DFT results

GGA-PBEsol run on Cu3NiPt (P3m1, trigonal), lattice fixed to that of PtNiAl3 (remark: doubtful) finished: mean density of states in a window of roughly ±0.2 eV centred on EF = 0.800 states/eV per atom
WC run on B1 indium nitride (remark: doubtful) finished: mean density of states in a window of roughly ±0.2 eV centred on EF = 0.010 states/eV per atom
r²SCAN run on NbTaN (Cm, monoclinic) finished: mean density of states in a window of roughly ±0.2 eV centred on EF = 0.345 states/eV per atom
MS2 run on Al2CuAg2Ir (P-4m2, tetragonal) (remark: doubtful) finished: mean density of states in a window of roughly ±0.2 eV centred on EF = 0.344 states/eV per atom
LDA run on MoWGe2Si2 (Cmmm, orthorhombic), shear strain of +2.25% between the [100] and [010] directions finished: mean density of states in a window of roughly ±0.2 eV centred on EF = 0.182 states/eV per atom
revPBE run on Ir2GeSi2 (I4/mmm, tetragonal), under biaxial strain of +2.25% in the (001) plane, other dimensions fixed finished: mean density of states in a window of roughly ±0.2 eV centred on EF = 0.441 states/eV per atom
GGA-PBEsol run on SrPbRu2O6 (I-42m), +0.5% biaxial strain in the (110) plane finished: mean density of states in a window of roughly ±0.2 eV centred on EF = 0.539 states/eV per atom, electron spin polarization in an energy window around EF = -23.67 %, largest on-site spin moment = 0.829 μB, strain energy Es = 0.556 meV atom⁻¹, average in-plane stress (σxx + σyy)/2 (tensile > 0) = 1.660 GPa
GGA-PBE run on CuSc2O3S (P-6m2, hexagonal) finished: mean density of states in a window of roughly ±0.2 eV centred on EF = 0.357 states/eV per atom
GGA-PBEsol run on AlCuCo2 (P3m1, trigonal) finished: mean density of states in a window of roughly ±0.2 eV centred on EF = 0.864 states/eV per atom, average Fermi velocity = 2.694 10⁵ m/s, electron spin polarization in an energy window around EF = -56.66 %, largest on-site spin moment = 1.671 μB
GGA-PBE run on Ti2ZrHfN4 (Pmmm, orthorhombic), +1.6% equibiaxial strain in (010) finished: mean density of states in a window of roughly ±0.2 eV centred on EF = 0.431 states/eV per atom, average in-plane stress (σxx + σyy)/2 (tensile > 0) = 8.484 GPa
TPSS run on Pd2B (I4/mcm) finished: mean density of states in a window of roughly ±0.2 eV centred on EF = 0.385 states/eV per atom
GGA-PBEsol run on WSeO6, 2D slab finished: mean density of states in a window of roughly ±0.2 eV centred on EF = 0.246 states/eV per atom
PBE+D4 run on GaAuBa2O4 (P4/mmm, tetragonal) finished: mean density of states in a window of roughly ±0.2 eV centred on EF = 0.148 states/eV per atom
LDA run on Sr2RuTiO6 (P4/mmm), +1.6% biaxial strain in the (001) plane, other dimensions held finished: mean density of states in a window of roughly ±0.2 eV centred on EF = 0.427 states/eV per atom, electron spin polarization in an energy window around EF = 5.69 %
optB88-vdW run on fcc Ir (Fm-3m) finished: mean density of states in a window of roughly ±0.2 eV centred on EF = 0.941 states/eV per atom, average Fermi velocity = 7.806 10⁵ m/s, G_VRH = 222.4 GPa, Young's modulus (Voigt–Reuss–Hill average) = 551.0 GPa, elastic stiffness constant C11 = 589.3 GPa, elastic stiffness constant C12 = 232.9 GPa [experiment: shear modulus 210 GPa (fcc), Young's modulus 517 GPa, C11 580 GPa (single crystal, 300 K), C12 242 GPa (fcc, 298 K)]
GGA-PBE run on HfTa3 (Cmmm), -3% uniaxial strain along [001] finished: mean density of states in a window of roughly ±0.2 eV centred on EF = 1.480 states/eV per atom
GGA-PBE run on Hf3VCN3 (Amm2), on the lattice of Ti3VCN3 finished: mean density of states in a window of roughly ±0.2 eV centred on EF = 0.341 states/eV per atom
r²SCAN run on BaGe (P63/mmc), started as NiAs type finished: mean density of states in a window of roughly ±0.2 eV centred on EF = 0.886 states/eV per atom, average Fermi velocity = 4.608 10⁵ m/s, energy per atom referenced to the Cmcm structure = 593.0 meV atom⁻¹
LDA run on CdO (cadmium oxide) (P4/nmm, tetragonal) (remark: doubtful) finished: mean density of states in a window of roughly ±0.2 eV centred on EF = 0.131 states/eV per atom
r²SCAN run on NaCl-type yttrium monotelluride finished: mean density of states in a window of roughly ±0.2 eV centred on EF = 0.569 states/eV per atom, average Fermi velocity = 8.016 10⁵ m/s, energy per atom referenced to the P-6m2 structure = -31.19 meV atom⁻¹
r²SCAN run on MoNbTiSi6 (P2, monoclinic), +2.4% equibiaxial strain in (001) finished: mean density of states in a window of roughly ±0.2 eV centred on EF = 0.305 states/eV per atom
GGA-PBE run on Ga2NP (R3m, rhombohedral) finished: mean density of states in a window of roughly ±0.2 eV centred on EF = 0.075 states/eV per atom
TPSS run on CeVO3 (cerium(III) vanadium(III) oxide) (Pm-3m, cubic) finished: mean density of states in a window of roughly ±0.2 eV centred on EF = 1.582 states/eV per atom, electron spin polarization in an energy window around EF = 90.56 %
GGA-PBE run on Zr2Pb2P3Cl3 (P-6m2, hexagonal) (remark: doubtful) finished: mean density of states in a window of roughly ±0.2 eV centred on EF = 0.502 states/eV per atom